Compound	Space group	System	Functional	Result	measured
chalcopyrite CuGaTe2	-	-1.5% uniaxial strain along [100]	TASK	harmonic average of the effective mass of holes over crystal directions 0.214 mₑ	CuGaTe2 (I-42d): hole mass 0.65 m_e (powder, doped, 300 K, density-of-states mass from measured Seebeck and Hall data)
AgAlGeS4	I-4, #82	+1% uniaxial strain along [001]	r²SCAN	harmonic average of the effective mass of holes over crystal directions 1.292 mₑ; median ħω of optical transitions 6.450 eV; ΔE vs. the undeformed cell 0.159 meV atom⁻¹; uniaxial stress σ (positive in tension) 0.275 GPa	-